{"formula": "C4H16Cl6N2Pt", "sg": "Immm", "case": "-2.4% uniaxial strain along [100]", "xc": "HSE06+D3(BJ)", "calculated smallest direct gap [eV]": 3.517}
{"formula": "Mg2BeCd2HgS6", "sg": "Pm", "xc": "PBE0", "calculated smallest direct gap [eV]": 3.384}
{"formula": "CdHg2ZnTe4", "sg": "P-4m2", "xc": "HSE12", "calculated smallest direct gap [eV]": 1.077}
{"formula": "In2Al4As5Bi", "sg": "P3m1", "case": "-2.25% (0001) biaxial strain, out-of-plane dimension fixed", "xc": "HSE06", "calculated smallest direct gap [eV]": 0.581, "energy relative to the unstrained cell [meV/atom]": 13.64, "mean in-plane stress, positive in tension [GPa]": -3.877}
{"formula": "C7H5BrO2", "sg": "P21", "xc": "DD-r2SCANH", "calculated smallest direct gap [eV]": 4.544}
{"formula": "delta-gallium selenide", "case": "strained +1.5% in shear between [1-100] and [11-20]", "experiment": "GaSe (P63mc): band gap = 2.3 eV (film, 3 layers, 77 K, scanning tunnelling spectroscopy)", "xc": "r2SCAN+D3(BJ)", "calculated smallest direct gap [eV]": 1.426}
{"formula": "CuInSn2O6", "sg": "R3", "case": "ε = -4.5% along [0001], all other strain components zero", "xc": "HSE06", "remark": "doubtful", "calculated smallest direct gap [eV]": 0.558}
{"formula": "C18H4Cl4As4S4", "sg": "P-1", "case": "at 2 GPa", "xc": "RS-DDH", "calculated smallest direct gap [eV]": 2.005}
{"formula": "SrCF", "sg": "C2/m", "case": "biaxially strained by -4.5% in the (001) plane", "xc": "HSE06", "calculated smallest direct gap [eV]": 5.359, "energy relative to the unstrained cell [meV/atom]": 24.85, "mean in-plane stress, positive in tension [GPa]": -5.105}
{"formula": "AgSbS16F6", "sg": "C2/c", "case": "2 GPa", "xc": "HSE06+D3(BJ)", "calculated smallest direct gap [eV]": 3.511, "hole mass (harmonic mean over directions) [m_e]": 2.031}
{"formula": "BiN2F5", "sg": "Immm", "case": "+3% biaxial strain in the (100) plane, other dimensions held", "xc": "HSE06+D3", "calculated smallest direct gap [eV]": 4.687, "energy relative to the unstrained cell [meV/atom]": -0.574, "mean in-plane stress, positive in tension [GPa]": 0.355}
{"formula": "MgCu2F12", "sg": "P-4m2", "case": "0.5 GPa", "xc": "PBE0", "calculated smallest direct gap [eV]": 2.326}
{"formula": "Cs2La2TeSe3", "sg": "P3m1", "case": "biaxially strained by +1% in the (11-20) plane", "xc": "evGW0@r2SCAN", "calculated smallest direct gap [eV]": 3.423}
{"formula": "C4Cl6", "sg": "C2/m", "case": "1.5 GPa", "xc": "HSE06+D3", "calculated smallest direct gap [eV]": 5.683, "hole mass (harmonic mean over directions) [m_e]": 1.863}
{"formula": "PbMgSn2S4", "sg": "Cmmm", "case": "in the unit cell of PbMgSn2Se4", "xc": "HSE06", "calculated smallest direct gap [eV]": 0.224}
{"formula": "C6H10S2", "sg": "P21/c", "case": "biaxially strained by -1.5% in the (001) plane", "xc": "rVV10", "calculated smallest direct gap [eV]": 2.967}